Calculated properties

When WAl5 [R32] (+1% biaxial strain in the (10-10) plane) is calculated with PET-OMAD-S (machine-learned potential), the E(ε) − E(0) is 3.173 meV/atom and the mean in-plane stress σ∥ (positive = tensile) is 3.402 GPa. When CoScBC [#6] (Pm-type order, 33% pairs of dissimilar atoms) is calculated with r²SCAN+rVV10, the enthalpy of formation is -0.36 eV atom⁻¹. We ran rSCAN on TaCs2I6 [#164] and found that its DOS within ~0.2 eV of EF is 1.024 states/eV per atom. When PtIrBa2Se6 [#225] (at 6 GPa) is calculated with r2SCAN meta-GGA, the DOS within ~0.2 eV of EF is 1.012 states/eV per atom. We ran HSE06 hybrid DFT on Au4In [I4/m] and found that its computed energy gap is 0.00 eV. We ran MACE-MPA-0 (machine-learned potential) on W3AgO8 [C2/m] and found that its volume is 27.4 Å3/atom. When Fe2Sc7Te2 [#44] is calculated with DFT (PBEsol), the enthalpy of formation is -0.53 eV atom⁻¹. When Ge2Si3 [#74] is calculated with DFT (PBEsol), the enthalpy of formation is 0.01 eV atom⁻¹. We ran PET-OMat-S (machine-learned potential) on HfZrTa6Ge4 [Amm2] and found that its minimum optical phonon frequency ω_min at the Γ point (imaginary modes negative) is 25.88 1/cm. When In2ZnAg [#166] (+2.4% (0001) biaxial strain) is calculated with r2SCAN meta-GGA, the volume is 21.2 Å3/atom. When CdV4O10 [#38] is calculated with r2SCAN meta-GGA, the DOS within ~0.4 eV of EF is 0.207 states/eV per atom, the spin polarization P close to the Fermi level is 88.00 % and the max. atomic spin moment ms is 0.699 μ_B. We ran MACE-MPA-0 (machine-learned potential) on CaSr2BN3 [#123] and found that its enthalpy of formation is -1.03 eV atom⁻¹. We ran r2SCAN meta-GGA on Co2Pt3Mo3 [#25] (applied [001]–[100] shear of +3%) and found that its DOS within ~0.2 eV of EF is 0.777 states/eV per atom, its spin polarization P close to the Fermi level is -20.84 % and its max. atomic spin moment ms is 1.823 μ_B. We ran PET-OMAD-S (machine-learned potential) on AgInSb [R3m] (remark: without LO-TO splitting) and found that its highest-frequency Γ mode without LO–TO splitting is 135 1/cm. When Zn4SeSTe2 [#39] is calculated with HSE06 hybrid DFT, the volume is 25.0 Å3/atom. When ScInSe2 [R-3m] is calculated with HSE06 hybrid DFT, the computed energy gap is 0.54 eV. When Mn6BGe2 [#189] (+1% axial strain in the [11-20] direction) is calculated with r2SCAN meta-GGA, the DOS within ~0.2 eV of EF is 0.475 states/eV per atom, the spin polarization P close to the Fermi level is -38.75 %, the max. atomic spin moment ms is 3.381 μ_B, the E(ε) − E(0) is 0.748 meV/atom and the σ (uniaxial, tension positive) is 1.925 GPa. We ran r2SCAN meta-GGA on Ni2Ru3Mo5 [#8] (at 2.5 GPa) and found that its computed energy gap is 0.00 eV. We ran PET-OMAD-S (machine-learned potential) on Rh8RuOs [#10] and found that its volume is 13.5 Å3/atom. When AlIr7 [#139] is calculated with r2SCAN meta-GGA, the DOS within ~0.2 eV of EF is 0.739 states/eV per atom. When BaSrO4 [#12] is calculated with AM05, the volume is 15.1 Å3/atom. When Ta3Hf2Mo3C8 [#10] is calculated with vdW-DF2, the DOS within ~0.4 eV of EF is 0.337 states/eV per atom. When RuUB4 [#65] (+1% axial strain in the [001] direction) is calculated with r2SCAN meta-GGA, the a-axis lattice constant is 7.276 Å, the cell length b is 9.341 Å, the c lattice constant is 3.552 Å, the calculated density is 10.52 g/cm³, the average nearest-neighbor distance ⟨dNN⟩ is 1.973 Å and the shortest U nearest-neighbour distance is 2.627 Å. We ran DD-RSH-CAM on CSe2 [P42/mnm] and found that its computed energy gap is 4.67 eV. We ran r2SCAN meta-GGA on CrTa4NbB6 [P2/m] (on the lattice of CrTa4NbC6) and found that its bulk elastic modulus is 322 GPa. When AgCo7 [#42] is calculated with MACE-MPA-0 (machine-learned potential), the bulk elastic modulus is 175 GPa. When ScTlRb2Cl6 [#123] is calculated with PET-OMAD-S (machine-learned potential), the minimum optical phonon frequency ω_min at the Γ point (imaginary modes negative) is -140.1 1/cm. As measured, AgCl (Fm-3m) has a volume of 21.33 Å³/atom (diffraction). When silver(I) chloride [#160] is calculated with r2SCAN meta-GGA, the volume is 26.7 Å3/atom. When WYO4 [#65] is calculated with r2SCAN meta-GGA, the DOS within ~0.2 eV of EF is 0.409 states/eV per atom, the Voigt–Reuss–Hill shear modulus is 76.79 GPa, the Young's modulus E in the Hill approximation is 203.8 GPa, the ν (Hill average) is 0.327, the longitudinal sound velocity vl (polycrystalline) is 6.463 km/s and the polycrystalline transverse sound velocity is 3.277 km/s. We ran BEEF-vdW on dicesium uranyl tetrabromide [#12] (remark: doubtful) and found that its harmonic mean of the directional hole effective masses is 2.632 m₀. When Ga4CuIr3La2 [#115] (+1% (110) biaxial strain) is calculated with r²SCAN+SOC, the DOS within ~0.2 eV of EF is 0.671 states/eV per atom. We ran DFT-LDA on SnZrS2Se2 [#156] and found that its harmonic mean of the directional hole effective masses is 0.296 m₀.